DFT results

GGA-PBE run on orthorhombic CaRhP (space group Pnma) finished: net magnetization = 0.00 Bohr magnetons per atom
r²SCAN run on HfZr3Os4 (space group I4/mmm) finished: cell volume per atom = 17.4 Å³ per atom
anisotropic Eliashberg theory in PBEsol run on NaLi4 (space group I4/m) finished: critical temperature within the anisotropic Migdal–Eliashberg formalism = 0.0 K
HSE run on monoclinic La2O2(C4O4) (space group C2/m) finished: calculated bandgap energy = 4.08 eV
r²SCAN run on rhombohedral LiMgGaTeO6 (space group R3) finished: average electron effective mass = 0.45 m_0
rev-vdW-DF2 run on orthorhombic HfClF3 (space group Cmcm) finished: formation energy = -3.33 eV atom⁻¹
r2SCAN's bands fitted to HSE06's (with spin-orbit coupling) run on Zn5TeSe4 (space group I-4m2), temperature: 600, bands: hse06, doping: 19 finished: HSE06+SOC band gap of the bands used (negative for band overlap) = 1.84 eV
LDA run on tetragonal SrCo2P2 (space group I4/mmm) finished: mass density = 5.78 g/cm3, N(EF) = 0.90 per eV per atom
HSE run on cubic Li9NS3 (space group Pm-3m) finished: calculated direct gap Eg^dir = 3.49 eV
r²SCAN run on tetragonal SrCa2Tl3 (space group P4/mmm) finished: solar absorption efficiency of a flat surface = 27 %, −ε1/ε2 at 300 nm = 0.40, R at 300 nm = 39 %, light transmittance τv of a layer of thickness 10 nm under daylight illumination = 51 %
r²SCAN run on tetragonal ThHfSn (space group P4/nmm) finished: cell volume per atom = 27.2 Å³ per atom
PBEsol, Reuss's bound at 300 K run on hexagonal ScNbN2 (space group P63/mmc) finished: BR (300 K, PBEsol) = 274 GPa
r²SCAN run on rhombohedral KNiPo2 (space group R-3m) finished: mass density = 7.06 g/cm3, ΔE vs. competing phases = 180 meV per atom, crystal binding energy relative to isolated atoms = 2.78 eV atom⁻¹, N(EF) = 0.39 per eV per atom
HSE run on rhombohedral KIn(CO3)2 (space group R-3) finished: calculated bandgap energy = 5.36 eV
HSE run on NaBiTi2O6 (space group R3) finished: static dielectric constant = 98.3 [observed: Bi0.5Na0.5TiO3 (alloy, R3c): static permittivity 302.6 (ceramic, at 1 kHz)]
r2SCAN+rVV10 run on tetragonal Ni8Bi8SI (space group P4) finished: cell volume per atom = 22.2 Å³ per atom [observed: volume 22.27 Å³/atom (293 K, diffraction)]
r²SCAN run on hexagonal TmAgSn (space group P-62m) finished: mass density = 9.60 g/cm3, ΔE vs. competing phases = 20 meV per atom, N(EF) = 0.13 per eV per atom
HSE run on cubic Ba2HgMoO6 (space group Fm-3m) finished: calculated bandgap energy = 3.37 eV
r²SCAN run on monoclinic NaBrO2 (space group P21/c) (remark: without LO-TO splitting) finished: highest phonon wavenumber at q = 0 (without LO–TO splitting) = 702 1/cm
r2SCAN+U run on Li2BiCo3O8 (space group R-3m) finished: shear elastic modulus = 79 GPa, E-modulus = 198 GPa
r2SCAN, for the best-conducting or the mean polarisation run on cubic BaSrNb2O6 (space group Fm-3m) finished: lowest plasmon energy (best-conducting or mean polarization) = 2.18 eV
GGA-PBEsol run on rhombohedral YThS2 (space group R-3m) finished: ρph(300 K) along the most conductive axis = 11.89 micro-ohm cm, electrical resistivity anisotropy ratio (max/min) = 1.03, line resistivity at 8 nm linewidth and 300 K (square cross-section) = 24.1 micro-ohm cm
r2SCAN+D4 run on trigonal LaZnGeI (space group P-3m1) finished: net magnetization = 0.00 Bohr magnetons per atom
r²SCAN run on SnNb5Se8 (space group C2/m) finished: root-mean-square Fermi speed ⟨v_F²⟩^(1/2) = 2.62 10⁵ m/s, plasma frequency anisotropy ωp,mid/ωp,min = 1.7